First-principles data

Within HSEsol, Sr8Hg7ZnS16 [P-1, no. 2] is found to have a formation enthalpy of -1.3 eV per atom.
Within DFT-r2SCAN, NaTl-type LiCd [Fd-3m, no. 227] is found to have a cell volume per atom of 19 Å³ per atom.
Within rev-vdW-DF2, Ta2PdS6 [C2/m, no. 12] is found to have a formation enthalpy of -0.9 eV per atom.
Within DFT-PBEsol, a (112)-oriented surface of ZrPtSi [Pnma, no. 62] is found to have a surface energy per unit area of 2.2 J/m2.
TbSbTe [Pnma, no. 62] was studied in DFT-r2SCAN, where its Wulff shape elongation equals 1.05, its flatness of the equilibrium crystal habit equals 1.503, its area fraction of the dominant facet family in the Wulff shape equals 41 %, its Wulff-averaged surface energy equals 0.51 J/m2, its energy of formation of a 5 nm nanocrystal equals -1.184 eV per atom and its sphericity Ψ of the equilibrium particle shape equals 0.88.
Interstitial N in MgCd3O4 [P-43m] was studied in the study of a defect (r²SCAN, against HSE06's band edges), where its defect formation energy E_f (E_F at midgap, most favorable chemical potentials) equals 3.55 eV and its midgap interstitial formation energy E_form relative to the elemental phase equals 2.52 eV.
Within an estimate of Ce³⁺'s light (r²SCAN+U ΔSCF and a learned potential's force constants, scaled to measurement), Sr2Al2SiO7 [P21] is found to have an estimated Ce³⁺ 5d–4f photoluminescence (PL) energy of 3.46 eV.
Nb15SiB16 [Cmm2, no. 35] was studied in DFT-r2SCAN, where its density ρ equals 7.34 g/cm3, its formation energy with respect to competing phases equals 98 meV atom⁻¹, its crystal binding energy relative to isolated atoms equals 6.99 eV per atom and its total DOS at the Fermi energy equals 0.18 per eV per atom.
Within DFT-r2SCAN, a (010)-oriented surface of PdCrW2O8 [Cmmm, no. 65] is found to have an electron work function of 5.2 eV.
Within DFT-r2SCAN, WRh4Zn3 [P4/mmm, no. 123] is found to have a formation enthalpy of -0.4 eV per atom.
VMoB2 [Amm2, no. 38] was studied in r²SCAN+rVV10, where its formation enthalpy equals -0.8 eV per atom.
Within DFT-HSE06, Sc3RhO6 [R-3, no. 148] is found to have a K_HSE06 of 197 GPa, an elastic shear modulus μ at the HSE06 level of 79 GPa and a modulus of elasticity (HSE06) of 209 GPa.
Pb4Bi2S7 [R-3m, no. 166] was studied in r²SCAN+rVV10, where its shear modulus of elasticity equals 26 GPa and its Young modulus equals 65 GPa.
BiInO2 [P63/mmc] was studied in DFT-HSE06, where its cell volume per atom equals 17 Å³ per atom.
Within r²SCAN+rVV10, the (010) surface of AgCu16Hg8Si7Te24S8 [Cm] is found to have a surface energy per unit area of 0.5 J/m2.
Within DFT-r2SCAN, Ti2AuAl [P4/mmm, no. 123] is found to have a shear modulus of elasticity of 62 GPa and a Young modulus of 163 GPa.
MnGe2Se4 [R-3m, no. 166] was studied in DFT-r2SCAN, where its maximum local magnetic moment equals 3.85 μ_B, its volume magnetization μ_0M equals 0.00 T, its absolute value of the spin polarization at E_F equals 0.00 % and its min(E_non-FM) − E_FM equals -35 meV per magnetic atom.
B2 cobalt monoaluminide [Pm-3m, no. 221] was studied in r²SCAN, from the Fermi surface, where its mean plasma frequency equals 4.28 eV.
Ru2FeSi [Fm-3m] was studied in r²SCAN+rVV10, where its density ρ equals 9.45 g/cm3, its formation energy with respect to competing phases equals -72 meV atom⁻¹, its crystal binding energy relative to isolated atoms equals 6.24 eV per atom and its total DOS at the Fermi energy equals 0.51 per eV per atom.
Th4Ge3N2 [C2/m, no. 12] was studied in DFT-r2SCAN, where its formation enthalpy equals -1.2 eV per atom.
The (110) surface of InAlN2 [Pmc21] was studied in DFT-r2SCAN, where its surface energy per unit area equals 1.7 J/m2.
Within DFT-HSE06, 2H-tungsten(IV) selenide is found to have a calculated electronic band gap of 1.4 eV. In experiments on it, the band gap is 1.2 eV (indirect).
LiTiIrAl [F-43m, no. 216] was studied in DFT-r2SCAN, where its magnetic moment per atom equals 0.2 μ_B/atom.
Within r²SCAN0, Y8Sc7GaO24 [P-1, no. 2] is found to have a cell volume per atom of 12 Å³ per atom.
Within DFT-HSE06, Cu16Cd8Sn7RuTe16S16 [Fmm2, no. 42] is found to have a calculated electronic band gap of 0.6 eV.
Within r²SCAN+rVV10, from the elastic constants, Sc2SiTe [R-3m, no. 166] is found to have a v_L (polycrystal) of 5.49 km s⁻¹, a transverse elastic wave velocity v_t of the polycrystalline material of 3.19 km s⁻¹ and a Debye temperature (T_D) derived from the elastic tensor of 366 K.
Within DFT-HSE06, Ca4Nb2O9 [P21/c, no. 14] is found to have a formation enthalpy of -3.1 eV per atom.
SnBi [I-4m2, no. 119] (face: (1 0 0)) was studied in DFT-r2SCAN (remark: on (100)), where its U_PZC from r2SCAN equals -0.56 V and its area-specific electrochemical double-layer capacitance at the r2SCAN level equals 14.2 μF/cm².
An interstitial Te atom in alpha-YDS [P-1, no. 2] was studied in r²SCAN, against HSE06's band edges, where its E_C − E_D equals 3.23 eV, its acceptor level above the VBM equals 4.25 eV and its distance of the deepest charge transition level from the closer band edge equals 3.23 eV.
The (221) surface of VW3 [Fm-3m] was studied in DFT-r2SCAN, where its electron work function equals 4.3 eV.
Cu2HgSnTe2S2 [C2, no. 5] was studied in DFT-r2SCAN, where its formation enthalpy equals -0.3 eV per atom.
Ca3Bi2Ge3O12 [Ia-3d] was studied in DD-r²SCANH with spin-orbit coupling, where its calculated electronic band gap equals 4.6 eV.